Calculated properties

SnGe3Te4 (space group Pmmm, No. 47)
functional: r²SCAN
a-axis length: 4.287 Å
lattice constant b: 6.085 Å
lattice constant c: 8.601 Å
ρ: 6.269 g cm⁻³
average nearest-neighbor distance: 3.003 Å
minimum first-shell coordination distance d_min of Ge: 2.963 Å

LaSnO2Br (space group I4mm)
functional: GGA-PBEsol
a-axis length: 4.018 Å
lattice constant c: 12.24 Å
ρ: 6.212 g cm⁻³
average nearest-neighbor distance: 2.486 Å

C10H20N6NiO8S2 (space group P-1, No. 2), at 2 GPa
functional: rVV10
a-axis length: 6.290 Å
lattice constant b: 8.092 Å
lattice constant c: 8.774 Å
ρ: 1.984 g cm⁻³
average nearest-neighbor distance: 1.165 Å
minimum first-shell coordination distance d_min of S: 1.731 Å
experiment: C10H20N6NiO8S2 (P-1): a = 6.389, b = 8.488, c = 8.948 Å (293 K, X-ray diffraction, on the paper's own axes)

C6F8O4 (space group P-1, No. 2)
functional: rVV10
a-axis length: 4.427 Å
lattice constant c: 9.839 Å
ρ: 2.240 g cm⁻³
average nearest-neighbor distance: 1.320 Å
minimum first-shell coordination distance d_min of C: 1.205 Å
d_max from C to its first coordination shell: 1.487 Å

TlScSe2 (space group R-3m, No. 166)
functional: r²SCAN
a-axis length: 3.962 Å
lattice constant c: 23.13 Å
ρ: 6.451 g cm⁻³
average nearest-neighbor distance: 2.872 Å
experiment: a = 3.937, c = 23.194 Å (powder)

GaAlCu3NiHf2 (space group P3m1, No. 156), +2.25% biaxial strain in the (0001) plane
functional: r²SCAN
a-axis length: 4.232 Å
lattice constant c: 15.60 Å
ρ: 9.647 g cm⁻³
average nearest-neighbor distance: 2.533 Å
minimum first-shell coordination distance d_min of Ga: 2.509 Å
d_max from Ga to its first coordination shell: 2.575 Å

PtZr3S6Se2 (space group P3m1, No. 156)
functional: r²SCAN+rVV10
a-axis length: 3.674 Å
lattice constant c: 23.52 Å
ρ: 4.947 g cm⁻³
average nearest-neighbor distance: 2.545 Å

Al5GaN5Sb (space group P3m1, No. 156), +2.25% biaxial strain in the (0001) plane
functional: r²SCAN+rVV10
a-axis length: 3.170 Å
lattice constant c: 18.65 Å
ρ: 4.055 g cm⁻³
average nearest-neighbor distance: 1.990 Å
minimum first-shell coordination distance d_min of Sb: 2.769 Å
d_max from Sb to its first coordination shell: 3.170 Å

GeSiC2 (space group R3m, No. 160), at 3 GPa
functional: r²SCAN+rVV10
a-axis length: 2.886 Å
lattice constant c: 38.66 Å
ρ: 4.458 g cm⁻³
average nearest-neighbor distance: 1.832 Å
minimum first-shell coordination distance d_min of C: 1.498 Å
d_max from C to its first coordination shell: 1.871 Å

HgBaNaSb (space group F-43m, No. 216)
functional: HSE
a-axis length: 8.068 Å
ρ: 6.105 g cm⁻³
average nearest-neighbor distance: 3.493 Å

Pb2FeTiO6 (space group Fm-3m, No. 225)
functional: r²SCAN
a-axis length: 7.812 Å
ρ: 8.556 g cm⁻³
average nearest-neighbor distance: 2.107 Å

C6H2Cl2O4 (space group P2_1/c, No. 14)
functional: r²SCAN+D3(BJ)
a-axis length: 7.547 Å
lattice constant b: 5.478 Å
lattice constant c: 9.931 Å
ρ: 2.042 g cm⁻³
average nearest-neighbor distance: 1.259 Å
β (conventional cell): 124.1 °
experiment: a = 7.534 Å (single crystal, 100 K, single-crystal X-ray diffraction, on the paper's own axes)

Ni4Zr3Ge4 (space group Immm, No. 71)
functional: r²SCAN
a-axis length: 3.917 Å
lattice constant b: 6.501 Å
lattice constant c: 12.93 Å
ρ: 8.057 g cm⁻³
average nearest-neighbor distance: 2.501 Å
minimum first-shell coordination distance d_min of Ni: 2.385 Å

MgVRh4Ga2 (space group P4/mmm)
functional: GGA-PBEsol
a-axis length: 4.247 Å
lattice constant c: 6.023 Å
ρ: 9.571 g cm⁻³
average nearest-neighbor distance: 2.589 Å

Co5Pd4Ni (space group P3m1)
functional: GGA-PBEsol
a-axis length: 2.614 Å
lattice constant c: 20.78 Å
ρ: 10.52 g cm⁻³
average nearest-neighbor distance: 2.504 Å

Nb8TaZr3 (space group R3m, No. 160), +1% biaxial strain in the (10-10) plane
functional: r²SCAN
a-axis length: 5.463 Å
lattice constant c: 27.32 Å
ρ: 8.355 g cm⁻³
average nearest-neighbor distance: 2.879 Å
minimum first-shell coordination distance d_min of Zr: 3.180 Å
d_max from Zr to its first coordination shell: 3.455 Å

CdSnSSe (space group P2/m, No. 10)
functional: r²SCAN
a-axis length: 7.006 Å
lattice constant b: 4.093 Å
lattice constant c: 7.084 Å
ρ: 5.941 g cm⁻³
average nearest-neighbor distance: 2.836 Å
β (conventional cell): 109.7 °

Hf2ZrTiO8 (space group C2/m), +0.5% biaxial strain in the (001) plane
functional: HSE
a-axis length: 9.542 Å
lattice constant b: 6.346 Å
lattice constant c: 4.747 Å
ρ: 7.210 g cm⁻³
average nearest-neighbor distance: 2.011 Å
minimum first-shell coordination distance d_min of Ti: 1.971 Å

CuNd2O4 (space group I4/mmm, No. 139)
functional: GGA-PBEsol
a-axis length: 3.895 Å
lattice constant c: 11.75 Å
ρ: 7.751 g cm⁻³
average nearest-neighbor distance: 2.148 Å
minimum first-shell coordination distance d_min of O: 1.948 Å
d_max from O to its first coordination shell: 2.298 Å
experiment: a = 3.944, c = 12.169 Å (tetragonal T' structure, single crystal, neutron diffraction), density = 7.3 g/cm³ (tetragonal)

B2 ZnCu, +1.5% biaxial strain in the (111) plane
functional: GGA-PBEsol
a-axis length: 2.934 Å
ρ: 8.477 g cm⁻³
average nearest-neighbor distance: 2.502 Å
minimum first-shell coordination distance d_min of Cu: 2.502 Å
d_max from Cu to its first coordination shell: 2.554 Å
out-of-plane strain ε⊥ for the (111) orientation: -0.847 %
experiment: unstrained ZnCu (CsCl type, Pm-3m): a = 2.945 Å; unstrained ZnCu (zhanghengite, Pm-3m): density = 8.32 g/cm³ (calculated from X-ray cell)

AlGa6BN4As4 (space group P1, No. 1), +3% biaxial strain in the (001) plane
functional: r²SCAN
a-axis length: 6.916 Å
lattice constant b: 6.979 Å
lattice constant c: 6.996 Å
ρ: 5.196 g cm⁻³
average nearest-neighbor distance: 1.999 Å
minimum first-shell coordination distance d_min of Al: 1.870 Å

InAu6Ge (space group Fmmm, No. 69)
functional: r²SCAN
a-axis length: 7.208 Å
lattice constant b: 7.283 Å
lattice constant c: 11.25 Å
ρ: 15.40 g cm⁻³
average nearest-neighbor distance: 2.801 Å

Sn2Ni3Cu3 (space group Pm, No. 6), +2.4% biaxial strain in the (010) plane
functional: r²SCAN
a-axis length: 4.795 Å
lattice constant b: 4.191 Å
lattice constant c: 5.393 Å
ρ: 9.257 g cm⁻³
average nearest-neighbor distance: 2.580 Å
minimum first-shell coordination distance d_min of Cu: 2.542 Å

Co2Cu3In5 (space group P3m1), at 12 GPa
functional: r²SCAN
a-axis length: 2.952 Å
lattice constant c: 20.90 Å
ρ: 9.293 g cm⁻³
average nearest-neighbor distance: 2.586 Å
minimum first-shell coordination distance d_min of Cu: 2.398 Å
d_max from Cu to its first coordination shell: 2.652 Å